- ordered Pb2CdSe0.5S1.5Te (No. 8): DFT-HSE06 computed electronic band gap 0.90 eV
- HfZr3Ag2 (P4mm): PET-OMAD-S (machine-learned potential) second-order elastic constant C44 62.50 GPa, Poisson's ratio ν_H in the Hill approximation 0.346, polycrystalline longitudinal sound velocity 4.044 km/s, isotropic aggregate V_S 1.960 km/s, Debye temperature from elastic constants 239.9 K
- ordered Si0.5Ge0.5O2 (No. 1), ε_biax = +1% in the (100) plane, all other strains zero: DFT-HSE06 computed minimum vertical band gap 6.426 eV
- GaIn2PSb2 (No. 156): r2SCAN+SOC E_f -0.24 eV atom⁻¹
- Zr2Ir (I4/mcm): DFT-HSE06 volume 20.3 Å³/atom
- Hg2Cd4S3TeSe2 (No. 8): PET-OMAD-S (machine-learned potential) isotropic aggregate V_S 1.544 km/s, Debye temperature from elastic constants 171.7 K
- YCu2Ag2Zn2 (Imm2): DFT-PBEsol volume 15.9 Å³/atom
- ordered Hf0.5Zr0.5WGe (No. 107): DFT-r2SCAN density 12.29 g cm⁻³, ⟨d_NN⟩ 2.734 Å, a-axis lattice constant 3.857 Å, lattice parameter c 14.22 Å, W-site bond length averaged over the 8 nearest neighbours 2.722 Å
- W2Hf2CN2 (No. 44): r2SCAN+SOC volume 12.1 Å³/atom
- Sr2PbO4-type cadmium stannate, (100) biaxial strain, ε = +2.4%: evGW@r2SCAN computed electronic band gap 1.83 eV
- PdTaS2 (No. 187): AM05 E_f -0.81 eV atom⁻¹
- AlZn3Cd2 (No. 166), cell parameters taken from Mg2Zn3Al: N12 DOS within ~0.2 eV of E_F 0.334 states/eV per atom
- ordered Sn0.8Ge0.2S (No. 79): DFT-PBEsol (remark: without LO-TO splitting) maximum zone-center phonon frequency (no LO-TO splitting) 207 cm^-1
- SrHOI (No. 186), (0001) biaxial strain, ε = -3%: r2SCAN+D4 ε_s 6.7
- FeIrSrB2 (No. 119): MACE-MPA-0 (machine-learned potential) volume 16.0 Å³/atom
- ZnNbF6 (P312), +0.8% biaxial strain in the (0001) plane: PBEsol+DMFT largest long-lived d-shell local moment in the paramagnetic state 0.931 Bohr magnetons, largest unscreened (instantaneous) d-shell local moment 1.326 Bohr magnetons
- Ba2PtCu (R3m): optPBE-vdW (remark: without LO-TO splitting) maximum zone-center phonon frequency (no LO-TO splitting) 150 cm^-1
- CuIrSr2 (No. 160): DFT-r2SCAN E_f -0.21 eV atom⁻¹
- In2AuPd (No. 164), (0001) biaxial strain, ε = +3%: PET-OMat-S (machine-learned potential) strain energy 11.63 meV/atom, mean biaxial stress (tension positive) 2.742 GPa
- AlSiTe (R-3m): r2SCANh computed electronic band gap 1.60 eV
- CuAgIn4 (P4/mmm): DFT-r2SCAN E_f -0.06 eV atom⁻¹
- Cr5W3 (No. 123), cell parameters taken from V3Cr5: PET-OMat-S (machine-learned potential) (remark: without LO-TO splitting) maximum zone-center phonon frequency (no LO-TO splitting) 366 cm^-1
- Mo2SiC (No. 44): DFT-r2SCAN DOS within ~0.2 eV of E_F 0.522 states/eV per atom, Fermi velocity averaged over the Fermi surface 4.079 10⁵ m/s
- TeI3 (No. 8), cell parameters taken from TeBr3: HSE06+D3 computed electronic band gap 1.65 eV
- ordered BaTe0.5SeS0.5 (No. 1): DFT-PBEsol Debye temperature from elastic constants 156.6 K
- CdTi2N (No. 63): optB88-vdW DOS within ~0.2 eV of E_F 0.756 states/eV per atom
- PdPtCa2 (No. 123): DFT-HSE06 K_0 64 GPa
- Sc4PSe3 (No. 221): TM volume 19.6 Å³/atom
- MgCa3O (No. 221): SevenNet-l3i5 (machine-learned potential) volume 25.5 Å³/atom
- magnesium telluride (No. 136): TASK computed minimum vertical band gap 4.858 eV; vs experiment: MgTe (F-43m): band gap = 3.5 eV (quoted in the Experimental column of Table 1)
- BeOsSi (I4mm): DFT (LDA) conduction-band effective mass 0.51 m_e
- LaNiAs (P63/mmc): DFT-HSE06 volume 20.3 Å³/atom